First-principles data

| Compound | Symmetry | Case | Functional | Remark | Result | measured |
|---|---|---|---|---|---|---|
| magnesium mercury zinc sulfide Mg2HgZnS4 | R3m, #160 | - | PET-OMat-S (machine-learned potential) | without LO-TO splitting | maximum zone-center phonon frequency (no LO-TO splitting) 371 cm-1 | - |
| C9H7N3OTe | P-1, #2 | - | HSE06+D3 | - | volume 11.3 Å³ per atom | - |
| lead iron fluoride PbFe2F6 | P-31m, #162 | - | r2SCAN meta-GGA | - | E_form -2.37 eV atom⁻¹ | - |
| K2TeI2Br2 | Fmmm | - | HSE06 hybrid DFT | - | volume 41.1 Å³ per atom | - |
| chi-WCo3 | - | (0001) biaxial strain, ε = -2.4% | r2SCAN meta-GGA | doubtful | volume 11.0 Å³ per atom | unstrained WCo3 (P63/mmc): volume = 11.69 Å³/atom (diffraction) |
| C13H11Br2N2Sb | Cm | - | HSE06 hybrid DFT | - | computed smallest valence-to-conduction band gap at the same k-point 3.003 eV | - |
| magnesium telluride MgTe | Fm-3m, #225 | - | mBEEF | - | onset of the high-absorption region (α ≥ 10/μm) 2.985 eV; 589 nm reflectivity 25.94 %; index of refraction at 589 nm 3.076; k (589 nm) 0.000; index of refraction at 193 nm 1.737; k (193 nm) 2.776 | - |
| lutetium carbide Lu2C | R-3m, #166 | - | HISS | - | single-crystal elastic constant C13 19.96 GPa; single-crystal elastic constant C33 153.5 GPa; single-crystal elastic constant C44 31.25 GPa; Voigt-Reuss-Hill Poisson ratio ν_VRH 0.228; speed of sound (longitudinal, polycrystalline) 4.010 km/s; transverse sound velocity v_t of the polycrystalline aggregate 2.381 km/s | - |
| intermetallic Ag5Al | Cmmm, #65 | - | r²SCAN+SOC | - | near-Fermi-level density of states (DOS, window half-width ≈ 0.2 eV) 0.284 states/eV per atom | - |
| MnFe2MgN | P4/mmm | +2% biaxial strain in the (001) plane, other dimensions held | SOGGA | - | near-Fermi-level density of states (DOS, window half-width ≈ 0.2 eV) 0.825 states/eV per atom; spin polarization around the Fermi energy -36.71 %; largest on-site spin moment 1.626 Bohr magnetons; E_MAE (easy axis > 0) -0.024 meV/atom; uniaxial magnetocrystalline anisotropy constant K_u (positive for easy axis) -0.345 MJ/m³; atomic orbital magnetic moment (most magnetic element) 0.034 Bohr magnetons | - |
| C10H10Br4 | P21/c, #14 | 6 GPa | r²SCAN+D3(BJ) | - | maximum first-shell Br–neighbour separation r_max 1.975 Å; ΔV/V -19.38 % | - |
| magnesium nickel oxide MgNi2O3 | Immm, #71 | - | DFT (PBEsol) | not the ground state | near-Fermi-level density of states (DOS, window half-width ≈ 0.4 eV) 0.400 states/eV per atom; spin polarization around the Fermi energy -5.76 %; largest on-site spin moment 1.434 Bohr magnetons | - |
| PbTaNO2 | P4mm, #99 | - | DFT (PBEsol) | - | softest optical mode frequency at q = 0 (negative if unstable) -75.96 cm-1; ⟨ε_∞⟩ 8.727; n_avg (long-wavelength limit, mean over directions) 2.954 | - |
| Mg2ZnCdO4 | C2/m | on the lattice of Mg2ZnGeO4 | HSE06 hybrid DFT | - | computed E_gap 3.49 eV | - |
| MnP-type MoAs | Pnma | -0.75% uniaxial strain along [010] | r2SCAN meta-GGA | - | near-Fermi-level density of states (DOS, window half-width ≈ 0.2 eV) 0.542 states/eV per atom; strain-induced change in total energy 0.497 meV/atom; uniaxial stress (tension positive) -1.413 GPa | - |
| In3Ga3AsP5 | Pm | - | mBEEF | doubtful: it includes the strain energy of another functional's geometry | E_form -0.29 eV atom⁻¹ | - |